DFT results

tetragonal Pd4Cu2AgH3 (I4mm), spin-orbit: if heavy | isotropic Eliashberg theory in r2SCAN | Tc from the isotropic Eliashberg equations using r2SCAN with any SOC correction applied 0.8 K
monoclinic WSi2O6 (C2/c) | r2SCAN+U | mass per unit volume 5.02 g/cm3 | E_hull (compound itself excluded from the hull) 84 meV/atom
monoclinic AgTi6Nb3O20 (C2) | HSE06 | magnetic moment 0.0 μB/atom
cubic BaF2 (Fm-3m) | r2SCAN, at 300 K with vibrations | V(300 K) from r2SCAN with phonon contributions 20.18 Å³ per atom [experiment: volume 19.86 Å³/atom (diffraction)]
tetragonal Sc5N4F (I4/m) | r2SCAN | smallest eigenvalue of the plasma frequency tensor 4.45 eV | median-to-maximum ratio of the plasma frequencies along the three principal axes 0.96 | solar absorptance of a flat surface 48 % | visible light transmittance of a film 200 nm thick 4 % | plasmonic figure of merit −ε′/ε″ at 555 nm 0.00 | reflectivity R(λ = 555 nm) 14 %
monoclinic LiBO2 (P21) | r2SCAN, on the structure from r2SCAN | electronic contribution to the dielectric constant (r2SCAN) 2.48
SrBrF5 (P21/m) | PBE0 | formation energy from the elements -2.2 eV/atom
InTe3 (Cmcm) | r2SCAN+rVV10 | bulk modulus B 39 GPa
rhombohedral CrC2O4F6 (R-3m) | r2SCAN+rVV10 | formation energy from the elements -1.8 eV/atom
tetragonal ordered Hg0.5Cd0.5SiAs2 (I-4) | r2SCAN with spin-orbit coupling | spin-orbit split-off energy ΔSO (r2SCAN) 0.312 eV | r²SCAN spin-splitting energy ΔE at the VBM 7 meV | r²SCAN linear spin-splitting constant α_VBM 0.33 eV Å | Rashba contribution to the spin texture at the valence band edge (r2SCAN) 0.00 % | single-axis spin fraction at the valence band edge in r²SCAN 50 %
orthorhombic WSi2 (C222) | Boltzmann transport at a constant relaxation time (r2SCAN's bands fitted to HSE06's, with spin-orbit coupling) | thermopower at 600 K for electron doping of 10²⁰ cm⁻³ within the constant scattering time approximation -116 uV/K | hole m*_cond at p = 10²⁰ cm⁻³ and 600 K 0.55 m0 | p-type Seebeck coefficient S (CRTA, p = 10²⁰ cm⁻³, T = 600 K) 78 uV/K | ratio of the maximum n-type power factor along the best axis to the worst-axis power factor at the same carrier concentration and 600 K 216.9 | p-type power factor anisotropy at 600 K (best-axis peak over worst-axis value at the same doping) 1000 | Fermi surface complexity factor at 600 K for an electron concentration of 10²⁰ cm⁻³ 3.3
trigonal Rb2TeO3 (P-3), temperature: 300 | Boltzmann equation in r2SCAN | mean ratio of phonon line width to phonon frequency at room temperature (DFT-BTE, r2SCAN) 18.20 %